Simulation summary

crystal; symmetry; method; remark; result; experimental value
DyIrIn; P6̄2m; r2SCAN meta-GGA; -; "field gradient Vzz (In) -3.26 ×10²¹ V/m²; field gradient's asymmetry (In) 1; quadrupole coupling size (In) 60.9 MHz; highest NQR line (In) 9.28 MHz"; -
NH4CsI2; I41/amd; r²SCAN+rVV10; -; "quadrupole coupling size (N) 0.141 MHz; highest NQR line (N) 0.106 MHz; field gradient Vzz (H) 3.11 ×10²¹ V/m²; field gradient's asymmetry (H) 0.02; quadrupole coupling size (H) 0.215 MHz; highest NQR line (H) 0.162 MHz"; -
Sc₃RhAl₃Sn₂; P6̄2m; r2SCAN meta-GGA; -; bulk modulus 94 GPa; -
Ba₂OSe; P4/nmm; r²SCAN+rVV10; elastically unstable; density 5.28 g/cm³; -
BaPd(SeO₃)₂; C2/c; r²SCAN with spin–orbit coupling; -; r2SCAN gap with the coupling 1.93 eV; band gap = 2.15 eV (powder, diffuse reflectance absorption edge)
TaNi₃Zn₂; P4/mmm; r2SCAN meta-GGA; -; "permittivity at 633 nm (ε1) -8.5; permittivity at 633 nm (ε2) 18"; -
WPt5Cu4; P4/mmm; r2SCAN meta-GGA; -; bulk modulus 227 GPa; -
olivine CoPO₄; -; r²SCAN+U; -; "elastic constant (C44) 50.1 GPa; elastic constant (C55) 55.8 GPa; elastic constant (C66) 57.9 GPa"; -
PbBiSbO₆; P3̄1c; r²SCAN shifted to the HSE06 gap; -; "refractive index at 589 nm (across c) 2.36; refractive index at 589 nm (along c) 2.33"; -
IrSe2F; R3m; r²SCAN+rVV10 shifted to the HSE06 gap; -; "refractive index at long wavelengths 2.97; electronic permittivity 8.84; refractive index at 589 nm 3.48; birefringence at long wavelengths 0.681; birefringence at 589 nm 1.064; onset of direct absorption at 1 per μm 2.46 eV"; -
Sr2CaPt4Zn3; P-4m2; r2SCAN meta-GGA; -; "absorption of a small sphere in water (400 to 700 nm) 23 μm²/μm³; absorption of a small sphere in water (700 to 1350 nm) 6.1 μm²/μm³"; -
Cu₆SnWS₈; P4̄m2; r2SCAN meta-GGA; -; "electrons per atom (filled shells, Cu 3d) 9.7; band centre from the Fermi level (filled shells, Cu 3d) -2.17 eV; electrons per atom (filled shells, Sn 5s) 1.2; band centre from the Fermi level (filled shells, Sn 5s) -8.89 eV; electrons per atom (filled shells, Sn 5p) 2.0; electrons per atom (filled shells, W 5d) 4.7"; -